First-principles data

TlBi$_{8}$Ga$_{14}$IrO$_{36}$ [P2] | r²SCANh | volume: 13.3 Å³ per atom
Sr21B6N20 [P1] | r²SCAN | volume: 18.3 Å³ per atom
Co$_{3}$As [Fm-3m] | r²SCAN | volume: 11.5 Å³ per atom
CsCa3Ge4 [Pmmn] | r²SCAN | volume: 28.1 Å³ per atom
Zr$_{2}$TiN$_{3}$ [Immm] | r²SCAN | volume: 11.3 Å³ per atom
Ir$_{2}$(SO$_{4}$)$_{3}$ [P2$_{1}$/c] | HSE | volume: 12.0 Å³ per atom
Ti6ReOs4Bi [P4/mmm] | r²SCAN | volume: 16.1 Å³ per atom
Zn$_{15}$PbSn$_{8}$Si$_{8}$As$_{32}$ [P-4] | r²SCANh | volume: 23.7 Å³ per atom
LiBa2ScSi2 [P-4m2] | r²SCAN+rVV10 | volume: 27.8 Å³ per atom
Co$_{5}$Ga$_{4}$Te$_{2}$ [R-3m] | r²SCAN | volume: 15.5 Å³ per atom
CaRh$_{2}$B$_{2}$ [Fddd] | r²SCAN+rVV10 | volume: 14.3 Å³ per atom; vs observed: volume 14.29 Å³/atom (diffraction)
GaAlO$_{3}$ [R-3] | r²SCAN | volume: 9.1 Å³ per atom
MgCdHfS$_{4}$ [Imma] | r²SCAN+rVV10 | volume: 21.9 Å³ per atom
InGa$_{6}$Se$_{10}$ [R32] | r²SCAN+rVV10 | volume: 25.9 Å³ per atom
Tl3In3WO12 [R3] | r²SCAN | volume: 12.9 Å³ per atom
CaCuAu [Pnma] | r²SCAN | volume: 20.1 Å³ per atom
KAu [Pm-3m] | r²SCAN+rVV10 | volume: 28.9 Å³ per atom
Y2AuGaO5 [P31m] | r²SCAN | volume: 14.1 Å³ per atom
PrMnB$_{4}$ [Pbam] | r²SCAN | volume: 10.7 Å³ per atom
CsNb$_{4}$O$_{10}$ [P2$_{1}$/c] | r²SCAN | volume: 17.8 Å³ per atom
FeAl [P4/mmm] | r²SCAN | volume: 12.6 Å³ per atom; vs observed: FeAl (Pm-3m): volume 12.32 Å³/atom (diffraction)
NaBa$_{2}$YTi$_{4}$O$_{12}$ [P2/c] | HSE | volume: 15.6 Å³ per atom
ZrTa$_{2}$Si$_{2}$C$_{2}$ [R-3m] | r²SCAN | volume: 13.8 Å³ per atom
Cs$_{2}$Ni$_{33}$Ge$_{15}$ [P-3m1] | r²SCAN+rVV10 | volume: 14.7 Å³ per atom
CsSc$_{4}$Se$_{6}$ [P2/m] | GGA-PBEsol | volume: 26.9 Å³ per atom
SrNiO$_{2}$ [P2$_{1}$/c], nonmagnetic calculation | r²SCAN | volume: 14.2 Å³ per atom; vs observed: SrNiO2 (Cmcm): volume 14.34 Å³/atom (diffraction)
antifluorite Mg$_{2}$Ge [Fm-3m] | SCAN | volume: 21.3 Å³ per atom
Li17Th2Bi5Te5 [P3m1] | r²SCAN+rVV10 | volume: 24.8 Å³ per atom
Ag$_{14}$Sb$_{12}$O$_{37}$ [P3] | r²SCAN | volume: 14.2 Å³ per atom
Cs$_{2}$Cu$_{2}$TiGeO$_{6}$ [P2$_{1}$/m] | r²SCAN | volume: 18.2 Å³ per atom
NaLi$_{2}$Sr$_{8}$Cu$_{2}$Si$_{4}$Cl$_{5}$ [P2/m] | r²SCAN+rVV10 | volume: 25.6 Å³ per atom
Ag$_{4}$Ti$_{3}$S$_{8}$ [P3m1] | r²SCAN+rVV10 | volume: 19.9 Å³ per atom